Relaxed structures from a DFT study of Be on Cd's site in CdS (F-43m)

They can include metastable forms and reference structures, such as a clean host or a free molecule. Learned potentials proposed many of the starting structures, and made any amorphous part.

A periodic cell (BeCd26S27), relaxed in r2SCAN with forces of up to 0.12 eV/Å left:
54
Lattice="-8.8163 0 8.8163 0 8.8163 8.8163 -8.8163 8.8163 0" pbc="T T T"
Cd -5.881 2.942 2.938
Cd -11.693 8.816 2.883
S -4.407 4.405 4.409
S -7.349 7.351 4.403
S -10.276 10.281 4.408
Cd -2.936 2.944 5.881
Cd -5.878 5.887 5.877
Cd -8.816 8.818 5.884
S -7.352 4.404 7.349
S -10.288 7.338 7.344
S -7.343 10.284 7.344
S -4.402 7.352 7.351
S -13.226 10.277 7.352
S -10.278 13.228 7.354
Cd -5.936 2.889 8.819
Cd -8.816 5.887 8.817
Cd -11.748 8.819 8.817
Cd -5.884 8.819 8.816
Cd -8.816 11.752 8.815
Cd -11.7 14.757 8.829
Be -8.816 17.619 8.822
S -16.355 10.096 10.086
S -10.104 16.34 10.109
S -10.281 4.404 10.284
S -7.343 7.339 10.291
S -13.231 7.352 10.283
S -10.287 10.285 10.289
S -4.405 10.277 10.283
S -13.225 13.219 10.26
S -7.349 13.226 10.279
Cd -14.757 8.842 11.694
Cd -8.816 8.819 11.748
Cd -17.621 11.703 11.695
Cd -8.823 14.75 11.7
Cd -11.754 5.889 11.756
Cd -11.764 11.765 11.761
Cd -14.686 14.689 11.762
S -10.281 7.354 13.233
S -13.225 10.255 13.228
S -7.354 10.28 13.229
S -16.191 13.22 13.224
S -10.26 13.217 13.226
S -13.22 16.184 13.222
Cd -5.93 8.815 14.743
Cd -14.688 11.768 14.687
Cd -11.762 14.69 14.685
Cd -11.695 8.843 14.757
Cd -8.832 11.701 14.755
Cd -17.623 14.759 14.751
S -13.22 13.218 16.191
S -16.342 16.352 16.346
S -10.088 10.094 16.362
Cd -11.698 11.703 17.625
Cd -14.748 14.759 17.618

A periodic cell (BeCd26S27, charge +2), relaxed in r2SCAN:
54
Lattice="-8.8163 0 8.8163 0 8.8163 8.8163 -8.8163 8.8163 0" pbc="T T T"
Cd -2.951 3.014 0.145
Cd -0.138 3.011 2.944
Cd -5.851 2.89 2.965
Cd -5.658 8.535 3.159
S -4.411 4.421 4.405
S -7.411 7.331 4.392
S -10.297 10.253 4.364
Cd -3.182 8.539 5.635
Cd -2.971 2.896 5.845
Cd -8.673 3.013 5.868
Cd -5.871 5.905 5.869
Cd -8.839 8.859 5.887
Cd -5.918 11.783 5.912
Cd -8.813 14.649 5.938
S -10.319 7.376 7.313
S -13.268 10.252 7.334
S -7.343 10.27 7.34
S -10.303 13.148 7.33
S -7.358 4.531 7.359
S -4.392 7.336 7.405
S -9.548 1.524 8.087
Cd -5.87 3.009 8.678
Cd -8.82 6.032 8.812
Cd -11.745 8.858 8.793
Cd -5.895 8.855 8.832
Cd -8.819 11.73 8.814
Cd -11.694 14.649 8.821
Cd -5.944 14.645 8.802
Be -8.818 17.255 8.814
S -8.057 1.535 9.573
S -10.112 16.217 10.11
S -13.242 7.333 10.22
S -10.275 4.532 10.274
S -7.317 7.373 10.316
S -4.367 10.248 10.292
S -10.293 10.269 10.289
S -7.332 13.147 10.301
S -13.254 13.192 10.27
Cd -8.801 8.854 11.738
Cd -11.721 11.782 11.715
Cd -8.83 14.644 11.689
Cd -11.692 17.56 11.688
Cd -11.766 5.905 11.759
Cd -14.687 14.699 11.761
S -10.229 7.336 13.239
S -13.236 10.319 13.213
S -16.178 13.192 13.194
S -13.225 16.165 13.224
S -7.342 10.249 13.265
S -10.273 13.186 13.255
Cd -11.765 14.698 14.683
Cd -14.761 17.561 14.756
S -13.193 13.186 16.176
S -16.338 16.217 16.336

A periodic cell (BeCd63S64), relaxed in r2SCAN:
128
Lattice="-11.755 0 11.755 0 11.755 11.755 -11.755 11.755 0" pbc="T T T"
Be -11.754 11.754 0.001
Cd -5.872 2.938 2.935
Cd -8.82 5.886 2.934
S -4.407 4.408 4.407
S -7.348 7.349 4.407
S -10.292 10.294 4.401
S -13.216 13.219 4.402
Cd -8.821 2.939 5.883
Cd -2.934 2.939 5.872
Cd -5.878 5.881 5.877
Cd -8.82 8.824 5.871
Cd -11.754 11.758 5.883
S -7.348 4.408 7.348
S -10.289 7.345 7.343
S -4.407 7.349 7.348
S -13.227 10.284 7.347
S -7.344 10.29 7.344
S -16.165 13.223 7.343
S -10.283 13.228 7.347
S -13.221 16.168 7.344
Cd -5.883 2.939 8.819
Cd -8.821 5.876 8.819
Cd -2.935 5.887 8.82
Cd -11.754 8.819 8.815
Cd -5.872 8.824 8.82
Cd -14.695 11.759 8.815
Cd -8.816 11.758 8.815
Cd -11.756 14.698 8.815
S -10.294 4.403 10.292
S -13.228 7.348 10.282
S -7.345 7.345 10.288
S -16.163 10.284 10.282
S -10.285 10.286 10.285
S -4.402 10.294 10.293
S -19.108 13.218 10.291
S -13.225 13.226 10.285
S -7.347 13.228 10.283
S -16.166 16.167 10.288
S -10.283 16.164 10.283
S -13.218 19.11 10.292
Cd -8.896 2.862 11.76
Cd -11.756 5.887 11.754
Cd -14.695 8.819 11.755
Cd -8.816 8.819 11.754
Cd -17.627 11.758 11.755
Cd -11.755 11.758 11.755
Cd -5.884 11.758 11.755
Cd -14.695 14.698 11.753
Cd -8.816 14.698 11.756
Cd -17.633 17.637 11.77
Cd -11.755 17.631 11.755
Cd -14.615 20.655 11.763
S -22.246 13.021 13.016
S -13.023 22.245 13.023
S -13.218 4.403 13.218
S -16.167 7.346 13.222
S -10.283 7.348 13.227
S -19.109 10.294 13.218
S -13.225 10.286 13.225
S -7.348 10.284 13.228
S -16.163 13.228 13.226
S -10.285 13.226 13.225
S -4.402 13.218 13.218
S -19.141 16.125 13.2
S -13.227 16.164 13.227
S -7.343 16.167 13.222
S -16.124 19.142 13.201
S -10.291 19.109 13.217
Cd -20.653 11.769 14.612
Cd -23.502 14.618 14.612
Cd -11.762 20.653 14.614
Cd -14.614 23.506 14.615
Cd -14.691 5.877 14.69
Cd -17.639 8.825 14.69
Cd -11.756 8.819 14.694
Cd -14.695 11.758 14.694
Cd -8.816 11.759 14.695
Cd -17.647 14.695 14.69
Cd -11.755 14.698 14.694
Cd -20.574 17.622 14.69
Cd -14.692 17.648 14.691
Cd -17.62 20.577 14.691
S -19.142 13.202 16.123
S -22.064 16.125 16.124
S -13.201 19.141 16.123
S -16.124 22.063 16.124
S -13.222 7.346 16.167
S -16.167 10.291 16.166
S -10.283 10.284 16.163
S -13.228 13.229 16.163
S -7.344 13.223 16.166
S -16.162 16.162 16.16
S -10.288 16.167 16.166
S -19.105 19.105 16.16
Cd -14.691 8.825 17.639
Cd -17.633 11.776 17.632
Cd -11.756 11.759 17.627
Cd -20.574 14.696 17.619
Cd -14.693 14.696 17.645
Cd -23.494 17.637 17.632
Cd -17.633 17.636 17.631
Cd -11.771 17.636 17.632
Cd -20.574 20.577 17.645
Cd -14.691 20.576 17.619
Cd -17.632 23.498 17.631
S -13.219 10.295 19.11
S -16.124 13.202 19.142
S -10.294 13.22 19.108
S -13.201 16.125 19.141
S -19.104 16.163 19.104
S -22.064 19.143 19.142
S -16.161 19.104 19.103
S -19.14 22.064 19.14
Cd -8.895 11.752 20.647
Cd -17.62 14.696 20.573
Cd -20.574 17.65 20.573
Cd -14.692 17.622 20.573
Cd -17.645 20.577 20.572
Cd -11.748 8.901 20.651
Cd -14.614 11.769 20.653
Cd -11.765 14.617 20.652
S -16.124 16.125 22.065
S -19.141 19.142 22.064
S -13.018 13.021 22.248
S -22.242 22.248 22.242
Cd -14.614 14.617 23.503
Cd -17.633 17.637 23.494
Cd -20.651 20.656 23.5

A periodic cell (BeCd63S64, charge +2), relaxed in r2SCAN:
128
Lattice="-11.755 0 11.755 0 11.755 11.755 -11.755 11.755 0" pbc="T T T"
Cd -2.937 3.026 0.162
Cd -0.155 3.026 2.938
Cd -5.864 2.922 2.957
Cd -8.787 5.844 2.968
Cd -3.001 5.964 3.001
Cd -8.488 11.415 3.267
S -4.415 4.415 4.415
S -7.347 7.366 4.409
S -10.34 10.27 4.409
S -13.231 13.205 4.371
Cd -8.799 2.922 5.891
Cd -2.956 2.924 5.865
Cd -5.878 5.894 5.878
Cd -8.823 8.808 5.891
Cd -11.772 11.793 5.9
Cd -8.859 14.732 5.905
Cd -11.751 17.63 5.884
S -7.34 4.415 7.34
S -10.306 7.365 7.332
S -4.409 7.366 7.347
S -13.238 10.3 7.325
S -7.33 10.297 7.329
S -16.177 13.216 7.333
S -13.234 16.15 7.322
S -10.287 13.231 7.351
Cd -3.274 11.42 8.481
Cd -5.89 2.924 8.799
Cd -11.594 3.025 8.819
Cd -2.968 5.847 8.787
Cd -14.691 5.895 8.82
Cd -8.754 5.963 8.755
Cd -5.891 8.809 8.823
Cd -11.757 8.859 8.802
Cd -14.701 11.763 8.809
Cd -8.81 11.757 8.81
Cd -11.771 14.705 8.819
Cd -5.906 14.731 8.858
Cd -11.764 20.544 8.888
S -10.269 4.572 10.271
S -13.249 7.401 10.261
S -7.331 7.367 10.306
S -16.186 10.3 10.272
S -10.28 10.302 10.28
S -4.407 10.273 10.338
S -19.139 13.205 10.279
S -13.232 13.228 10.278
S -7.35 13.23 10.287
S -16.189 16.15 10.276
S -10.276 16.154 10.276
S -13.234 19.037 10.276
S -12.49 1.553 11.021
Cd -8.817 3.026 11.599
Cd -17.61 11.792 11.738
Cd -14.692 14.705 11.739
Cd -14.623 20.544 11.747
Cd -11.756 6.02 11.755
Cd -14.709 8.86 11.753
Cd -8.802 8.86 11.757
Cd -11.755 11.773 11.755
Cd -5.9 11.792 11.77
Cd -8.819 14.705 11.771
Cd -17.626 17.63 11.759
Cd -11.756 17.584 11.755
Cd -5.883 17.627 11.75
Cd -8.887 20.54 11.761
Be -11.757 23.161 11.753
S -11.001 1.558 12.508
S -13.032 22.122 13.033
S -13.239 4.572 13.242
S -16.179 7.365 13.204
S -10.261 7.402 13.249
S -19.101 10.27 13.17
S -13.23 10.302 13.23
S -7.324 10.301 13.238
S -16.16 13.23 13.223
S -10.278 13.227 13.233
S -4.37 13.202 13.232
S -19.153 16.135 13.202
S -7.32 16.148 13.235
S -13.234 16.154 13.235
S -10.276 19.035 13.235
S -16.142 19.118 13.21
Cd -11.749 20.54 14.623
Cd -14.608 23.453 14.61
Cd -8.819 5.899 14.691
Cd -17.62 8.808 14.686
Cd -11.754 8.86 14.708
Cd -14.701 11.757 14.7
Cd -8.81 11.763 14.701
Cd -17.605 14.732 14.651
Cd -11.74 14.705 14.691
Cd -14.691 17.641 14.69
Cd -17.619 20.574 14.697
S -22.063 16.136 16.112
S -13.211 19.115 16.143
S -16.121 22.055 16.123
S -13.205 7.367 16.179
S -16.181 10.297 16.18
S -10.273 10.301 16.186
S -13.224 13.23 16.16
S -7.332 13.215 16.178
S -19.106 13.287 16.159
S -10.275 16.148 16.19
S -16.165 16.174 16.165
S -19.101 19.109 16.164
Cd -14.688 8.809 17.619
Cd -17.639 11.802 17.626
Cd -11.741 11.792 17.61
Cd -14.652 14.731 17.605
Cd -11.759 17.627 17.627
Cd -17.633 17.651 17.632
Cd -20.569 20.574 17.647
Cd -14.697 20.573 17.619
Cd -17.632 23.479 17.633
S -13.173 10.272 19.103
S -10.279 13.203 19.14
S -16.17 13.286 19.096
S -19.1 16.174 19.1
S -22.056 19.119 19.124
S -16.163 19.106 19.103
S -19.143 22.055 19.144
S -13.2 16.13 19.156
Cd -20.576 17.642 20.574
Cd -17.646 20.573 20.568
Cd -20.656 23.454 20.657
S -16.11 16.13 22.065
S -19.122 19.115 22.054
S -22.232 22.122 22.233

A periodic cell (BeCd26S27, charge +2), relaxed in HSE06:
54
Lattice="-8.8163 0 8.8163 0 8.8163 8.8163 -8.8163 8.8163 0" pbc="T T T"
Cd -2.958 3.021 0.157
Cd -2.954 5.901 2.947
Cd -5.85 2.9 2.967
Cd -0.151 3.019 2.951
Cd -5.649 8.516 3.168
S -4.411 4.424 4.405
S -7.401 7.332 4.402
S -10.297 10.259 4.369
Cd -3.191 8.52 5.626
Cd -2.973 2.904 5.843
Cd -8.66 3.021 5.86
Cd -5.868 5.9 5.864
Cd -8.838 8.857 5.884
Cd -5.92 11.776 5.914
Cd -8.829 14.653 5.934
S -10.313 7.379 7.319
S -13.263 10.258 7.334
S -7.346 10.266 7.342
S -10.302 13.145 7.33
S -7.353 4.531 7.353
S -4.402 7.335 7.394
S -9.548 1.518 8.087
Cd -5.863 3.018 8.664
Cd -8.819 6.024 8.813
Cd -11.748 8.857 8.793
Cd -5.891 8.855 8.831
Cd -8.819 11.727 8.813
Cd -5.939 14.648 8.82
Cd -11.697 14.653 8.804
Be -8.818 17.249 8.814
S -8.061 1.53 9.569
S -10.11 16.212 10.111
S -13.233 7.333 10.231
S -10.28 4.532 10.279
S -7.322 7.378 10.31
S -10.29 10.266 10.286
S -4.373 10.255 10.296
S -7.333 13.144 10.299
S -13.247 13.194 10.265
Cd -8.802 8.855 11.742
Cd -11.719 11.775 11.713
Cd -8.811 14.648 11.695
Cd -11.693 17.572 11.691
Cd -5.876 5.883 11.756
S -10.24 7.335 13.229
S -13.236 10.307 13.214
S -16.184 13.195 13.201
S -10.269 13.188 13.249
S -13.225 16.159 13.223
S -7.338 10.255 13.26
Cd -11.76 14.698 14.688
Cd -14.759 17.571 14.755
S -13.2 13.189 16.18
S -16.338 16.213 16.338

A periodic cell (BeCd26S27), relaxed in HSE06 with forces of up to 0.11 eV/Å left:
54
Lattice="-8.8163 0 8.8163 0 8.8163 8.8163 -8.8163 8.8163 0" pbc="T T T"
Cd -5.881 2.942 2.938
Cd -11.693 8.816 2.883
S -4.407 4.405 4.409
S -7.349 7.351 4.403
S -10.276 10.281 4.408
Cd -2.936 2.944 5.881
Cd -5.878 5.887 5.877
Cd -8.816 8.818 5.884
S -7.352 4.404 7.349
S -10.288 7.338 7.344
S -7.343 10.284 7.344
S -4.402 7.352 7.351
S -13.226 10.277 7.352
S -10.278 13.228 7.354
Cd -5.936 2.889 8.819
Cd -8.816 5.887 8.817
Cd -11.748 8.819 8.817
Cd -5.884 8.819 8.816
Cd -8.816 11.752 8.815
Cd -11.7 14.757 8.829
Be -8.816 17.619 8.822
S -16.355 10.096 10.086
S -10.104 16.34 10.109
S -10.281 4.404 10.284
S -7.343 7.339 10.291
S -13.231 7.352 10.283
S -10.287 10.285 10.289
S -4.405 10.277 10.283
S -13.225 13.219 10.26
S -7.349 13.226 10.279
Cd -14.757 8.842 11.694
Cd -8.816 8.819 11.748
Cd -17.621 11.703 11.695
Cd -8.823 14.75 11.7
Cd -11.754 5.889 11.756
Cd -11.764 11.765 11.761
Cd -14.686 14.689 11.762
S -10.281 7.354 13.233
S -13.225 10.255 13.228
S -7.354 10.28 13.229
S -16.191 13.22 13.224
S -10.26 13.217 13.226
S -13.22 16.184 13.222
Cd -5.93 8.815 14.743
Cd -14.688 11.768 14.687
Cd -11.762 14.69 14.685
Cd -11.695 8.843 14.757
Cd -8.832 11.701 14.755
Cd -17.623 14.759 14.751
S -13.22 13.218 16.191
S -16.342 16.352 16.346
S -10.088 10.094 16.362
Cd -11.698 11.703 17.625
Cd -14.748 14.759 17.618

A periodic cell (BeCd26S27, charge +2), relaxed in DD-RSH-CAM:
54
Lattice="-8.8163 0 8.8163 0 8.8163 8.8163 -8.8163 8.8163 0" pbc="T T T"
Cd -2.954 3.016 0.153
Cd -0.147 3.015 2.947
Cd -5.849 2.899 2.968
Cd -5.663 8.531 3.154
S -4.411 4.427 4.405
S -7.4 7.333 4.401
S -10.297 10.26 4.368
Cd -3.177 8.535 5.64
Cd -2.973 2.902 5.842
Cd -8.665 3.016 5.865
Cd -5.872 5.898 5.868
Cd -8.838 8.856 5.883
Cd -5.918 11.774 5.912
Cd -8.829 14.654 5.934
S -10.314 7.38 7.318
S -13.264 10.259 7.334
S -7.346 10.267 7.341
S -10.302 13.146 7.33
S -7.356 4.528 7.355
S -4.401 7.337 7.393
S -9.544 1.516 8.091
Cd -5.867 3.014 8.668
Cd -8.819 6.024 8.813
Cd -11.749 8.856 8.793
Cd -5.89 8.854 8.831
Cd -8.819 11.726 8.814
Cd -5.939 14.649 8.821
Cd -11.697 14.654 8.804
Be -8.818 17.247 8.814
S -8.064 1.527 9.566
S -10.108 16.215 10.109
S -13.234 7.334 10.232
S -10.277 4.528 10.276
S -7.322 7.379 10.311
S -10.291 10.267 10.286
S -4.371 10.255 10.296
S -7.333 13.144 10.3
S -13.247 13.194 10.265
Cd -8.802 8.854 11.743
Cd -11.72 11.774 11.715
Cd -8.811 14.649 11.695
Cd -11.692 17.571 11.69
Cd -11.767 5.899 11.76
Cd -5.876 5.882 11.756
S -10.241 7.336 13.23
S -13.236 10.306 13.213
S -16.184 13.194 13.201
S -10.268 13.188 13.249
S -13.225 16.16 13.223
S -7.338 10.255 13.262
Cd -11.76 14.697 14.688
Cd -14.759 17.571 14.756
S -13.2 13.188 16.18
S -16.34 16.215 16.34

A periodic cell (BeCd26S27), relaxed in DD-RSH-CAM:
54
Lattice="-8.8163 0 8.8163 0 8.8163 8.8163 -8.8163 8.8163 0" pbc="T T T"
Be -8.807 8.808 0
Cd -5.877 2.945 2.938
Cd -11.694 8.813 2.88
S -4.407 4.406 4.41
S -7.35 7.348 4.401
S -10.279 10.279 4.405
Cd -5.936 0.001 5.934
Cd -2.936 2.947 5.877
Cd -5.876 5.886 5.876
Cd -8.815 8.819 5.881
S -7.35 4.402 7.349
S -10.289 7.339 7.343
S -13.224 10.281 7.35
S -7.342 10.286 7.345
S -4.4 7.349 7.353
S -10.281 13.228 7.353
Cd -5.941 2.881 8.82
Cd -8.816 5.886 8.816
Cd -11.751 8.82 8.817
Cd -5.88 8.82 8.817
Cd -8.816 11.757 8.816
Cd -11.695 14.759 8.83
S -16.362 10.091 10.09
S -10.094 16.356 10.095
S -10.282 4.403 10.284
S -13.228 7.35 10.284
S -7.342 7.339 10.291
S -10.289 10.286 10.29
S -4.402 10.278 10.284
S -13.227 13.217 10.255
S -7.349 13.226 10.282
Cd -14.758 8.838 11.691
Cd -17.624 11.702 11.695
Cd -8.828 14.757 11.694
Cd -11.757 5.886 11.757
Cd -8.817 8.82 11.752
Cd -11.764 11.768 11.762
Cd -14.684 14.689 11.762
S -10.284 7.351 13.232
S -13.224 10.253 13.225
S -7.351 10.282 13.228
S -16.19 13.222 13.225
S -10.254 13.217 13.227
S -13.224 16.187 13.227
Cd -14.686 11.769 14.686
Cd -11.763 14.689 14.684
Cd -8.808 5.943 14.752
Cd -11.693 8.839 14.759
Cd -8.829 11.695 14.76
S -13.223 13.221 16.193
S -10.088 10.085 16.37
S -16.349 16.349 16.35
Cd -11.696 11.701 17.624
Cd -14.752 14.76 17.622
